Calculated properties

- orthorhombic Ni3La4O10 [Cmce, orthorhombic]: HSEsol cell volume per atom 11.8 Å³ per atom; vs lab value: volume = 12.16 Å³/atom (diffraction)
- B2 AlRu [Pm-3m, cubic]: PET-MAD (a learned potential that was trained on r2SCAN), at its own relaxed structure and not DFT's cell volume per atom 13.2 Å³ per atom; vs lab value: volume = 13.39 Å³/atom (diffraction)
- Ti2Na2As2O [I4/mmm, tetragonal]: r²SCAN cell volume per atom 18.0 Å³ per atom
- wurtzite AlN [P63mc, hexagonal]: LAK cell volume per atom 10.5 Å³ per atom; vs lab value: volume = 10.43 Å³/atom (diffraction)
- CuRb2Cl4 [Cmce, orthorhombic]: r2SCAN+D3 cell volume per atom 27.7 Å³ per atom; vs lab value: volume = 28.70 Å³/atom (diffraction)
- 1T-VSe2 [P-3m1]: SCAN cell volume per atom 21.2 Å³ per atom
- D022 VNi3 [I4/mmm]: RPBE cell volume per atom 11.5 Å³ per atom; vs lab value: volume = 11.14 Å³/atom (diffraction)
- ZnLa2BaO5 [I4/mcm, tetragonal]: PBE cell volume per atom 15.7 Å³ per atom; vs lab value: volume = 15.38 Å³/atom (diffraction)
- hexagonal NbB2: vdW-DF-cx cell volume per atom 9.2 Å³ per atom
- face-centered cubic Au: r2SCAN0 cell volume per atom 17.4 Å³ per atom; vs lab value: volume = 16.88 Å³/atom (293 K, diffraction)
- Al6BeO10 [P21/c, monoclinic]: rev-vdW-DF2 cell volume per atom 8.8 Å³ per atom
- orthorhombic Cs2SO4: r2SCAN0 cell volume per atom 20.1 Å³ per atom; vs lab value: volume = 20.13 Å³/atom (diffraction)
- AlBr3 [P21/c, monoclinic]: BEEF-vdW cell volume per atom 38.5 Å³ per atom; vs lab value: volume = 34.16 Å³/atom (293 K, diffraction)
- spinel ZnFe2O4 [Fd-3m]: PBE+U cell volume per atom 11.2 Å³ per atom; vs lab value: volume = 10.74 Å³/atom (diffraction)
- IrZr [Pm-3m, cubic]: r²SCAN cell volume per atom 17.9 Å³ per atom; vs lab value: volume = 18.26 Å³/atom (diffraction)
- TlAsS2 [P21/c]: r²SCAN cell volume per atom 27.1 Å³ per atom; vs lab value: volume = 25.61 Å³/atom (diffraction)
- antifluorite Rb2S [Fm-3m, cubic]: MACE-MPA-0 (a learned potential that was trained on PBE), at its own relaxed structure and not DFT's cell volume per atom 39.9 Å³ per atom; vs lab value: volume = 37.31 Å³/atom (diffraction)
- Heusler AlNbNi2: MS2 cell volume per atom 13.1 Å³ per atom
- rock-salt YbAs: PBE cell volume per atom 24.5 Å³ per atom; vs lab value: volume = 23.12 Å³/atom (diffraction)
- SrMg3SiN4 [I41/a]: SCAN cell volume per atom 12.4 Å³ per atom; vs lab value: volume = 12.40 Å³/atom (293 K, diffraction)
- BeSO4 [I-4, tetragonal]: HSEsol cell volume per atom 11.7 Å³ per atom; vs lab value: volume = 11.59 Å³/atom (diffraction)
- Tb2Ba3P4S16 [Pbcn, orthorhombic]: r2SCAN+rVV10 cell volume per atom 24.7 Å³ per atom; vs lab value: volume = 24.74 Å³/atom (293 K, diffraction)
- Au2Hf [I4/mmm, tetragonal]: B3LYP cell volume per atom 19.2 Å³ per atom
- Ga4Mn [Im-3m, cubic]: vdW-DF-cx cell volume per atom 17.0 Å³ per atom
- lakargiite (ZrCaO3): r2SCAN+rVV10 cell volume per atom 12.8 Å³ per atom; vs lab value: volume = 12.87 Å³/atom (diffraction)
- rock-salt KBr: r²SCAN cell volume per atom 36.0 Å³ per atom; vs lab value: volume = 35.69 Å³/atom (diffraction)
- BeI2 [I41/acd, tetragonal]: HSEsol cell volume per atom 34.3 Å³ per atom; vs lab value: volume = 33.01 Å³/atom (diffraction)
- InNaSe2 [R-3m, rhombohedral]: B3LYP cell volume per atom 25.3 Å³ per atom; vs lab value: volume = 23.79 Å³/atom (diffraction)
- cubic Laves phase Rh2Sm: MS2 cell volume per atom 17.6 Å³ per atom; vs lab value: volume = 17.61 Å³/atom (diffraction)
- NaAsS2 [P21/c]: PBE0 cell volume per atom 24.2 Å³ per atom; vs lab value: volume = 23.00 Å³/atom (diffraction)
- scheelite-type BaMoO4 [I41/a]: LAK cell volume per atom 17.0 Å³ per atom; vs lab value: volume = 16.67 Å³/atom (298 K, diffraction)
- CsYZnSe3 [Cmcm]: r2SCANh cell volume per atom 30.5 Å³ per atom; vs lab value: volume = 29.82 Å³/atom (153 K, diffraction)